Q: What does DFT (PBEsol) give for SrMg2P2 (P-3m1) (+1.6% uniaxial strain along [0001])?
A: The lowest optical phonon at the zone centre (negative if imaginary) is 124.5 cm⁻¹, the mean lattice thermal conductivity at 300 K is 6.223 W/(m K), the lattice thermal conductivity across the c axis at 300 K is 6.684 W/(m K), the lattice thermal conductivity along the c axis at 300 K is 5.301 W/(m K) and the mean lattice thermal conductivity at 300 K with a single isotope of each element is 6.302 W/(m K).

Task: estimate the MACE-MPA-0 (machine-learned potential) result for Zn$_3$Hg$_2$Se$_4$Te (R3m, No. 160) (at a pressure of 4 GPa) (remark: without LO-TO splitting).
Answer: highest zone-center phonon 228 cm⁻¹

Q: What does DFT (r2SCAN) give for MnTi$_4$Hf (C2/m, No. 12)?
A: The volume is 16.6 Å³ per atom.

Task: estimate the hybrid DFT (HSE06) result for Cd5S2SeTe2 (R3m).
Answer: formation energy -0.67 eV per atom

Q: What does hybrid DFT (HSE06) give for Sc$_4$S$_4$TeSe (C2/m, No. 12)?
A: The theoretical band gap is 2.03 eV.

Q: What does WC give for Al$_2$ZnCuAu$_2$Ti$_2$ (P-4m2, No. 115) (in the Sc$_2$Au$_2$CuZnAl$_2$ lattice)?
A: The density of states within about 0.2 eV of the Fermi level is 0.694 states/eV per atom.

Task: estimate the DFT (r2SCAN) result for Ga$_5$ZnHf$_2$ (Cmmm, No. 65).
Answer: mean distance from Zn to its 12 nearest neighbours 2.879 Å

Q: What does Stillinger-Weber (force field) give for cubic cadmium selenide (F-43m, No. 216) (+1% strain applied along the [110] axis)?
A: The energy relative to the unstrained cell is 0.691 meV/atom and the uniaxial stress, positive in tension is 0.798 GPa.

Task: estimate the PET-OMat-S (machine-learned potential) result for LuAs₂P (Pm, monoclinic).
Answer: lowest optical phonon at the zone centre (negative if imaginary) 71.72 cm⁻¹

Task: estimate the DFT (r2SCAN) result for TaFeF$_6$ (Fm-3m, No. 225) (-2% strain applied along the [001] axis) (remark: doubtful: the run may have ended in a false, metastable or unconverged electronic or spin state; without LO-TO splitting).
Answer: highest zone-center phonon 601 cm⁻¹

Q: What does DFT (r2SCAN) give for ScGa2AlN4 (Pmm2) (+3% uniaxial strain along [100])?
A: The lattice constant a is 3.321 Å, the lattice constant b is 6.574 Å, the lattice constant c is 4.412 Å, the density is 4.610 g/cm³, the mean distance to the nearest neighbour is 1.946 Å and the shortest distance from Al to its first shell of neighbours is 1.876 Å.

Task: estimate the PET-OMat-S (machine-learned potential) result for Ti$_3$MoSi$_4$ (Pmm2, No. 25).
Answer: bulk modulus 150 GPa

Q: What does PET-OMAD-S (machine-learned potential) give for AgPtY$_2$ (Fm-3m, No. 225) (remark: without LO-TO splitting)?
A: The highest zone-center phonon is 177 cm⁻¹.

Q: What does PET-MAD-S 1.6 (machine-learned potential) give for Mg2GaPN4 (Pmn21)?
A: The volume is 11.0 Å³ per atom.

In the lab, GaAl2N3 (alloy, P63mc) shows a band gap of 4.87 eV (film, optical transmittance and reflectance).
Q: What does hybrid DFT (HSE06) give for GaAl2N3 (P-3m1) (at 8 GPa)?
A: The theoretical band gap is 4.57 eV.

Q: What does DFT (LDA) give for Au$_3$Ta$_2$ (P4/nmm, No. 129)?
A: The density of states within about 0.2 eV of the Fermi level is 0.714 states/eV per atom.

Q: What does DFT (PBEsol) give for MnN (I4/mmm)?
A: The magnetic moment is 0.00 μB per atom.

Q: What does PET-OMAD-S (machine-learned potential) give for TlAlCu$_2$Se$_4$ (I-4, No. 82)?
A: The lowest optical phonon at the zone centre (negative if imaginary) is 53.77 cm⁻¹, the mean lattice thermal conductivity at 300 K is 3.369 W/(m K), the lattice thermal conductivity across the c axis at 300 K is 3.535 W/(m K), the lattice thermal conductivity along the c axis at 300 K is 3.039 W/(m K) and the mean lattice thermal conductivity at 300 K with a single isotope of each element is 3.388 W/(m K).

Q: What does DFT (r2SCAN) give for Ag$_2$B$_2$SeS$_3$ (P1, No. 1)?
A: The static dielectric constant is 9.5.

Task: estimate the B1WC result for monocalcium aluminate (P2$_1$/m, No. 11) (+2.4% strain applied along the [100] axis).
Answer: theoretical smallest direct gap 6.610 eV

Q: What does PET-OMat-S (machine-learned potential) give for IrRuMoO$_6$ (P3m1, No. 156) (under biaxial strain of -1% in the (0001) plane) (remark: without LO-TO splitting)?
A: The highest zone-center phonon is 597 cm⁻¹.

Q: What does GFN1-xTB (tight binding) give for Si$_7$Ge$_9$ (P3m1, No. 156) (remark: without LO-TO splitting)?
A: The highest zone-center phonon is 437 cm⁻¹.

Q: What does DFT (r2SCAN) give for WMo4C5 (P-6m2)?
A: The density of states within about 0.2 eV of the Fermi level is 0.191 states/eV per atom.

Q: What does PBEsol+D3 give for ZnLiRbO$_2$ (P3m1, No. 156)?
A: The hole mass (harmonic mean over directions) is 1.362 m_e.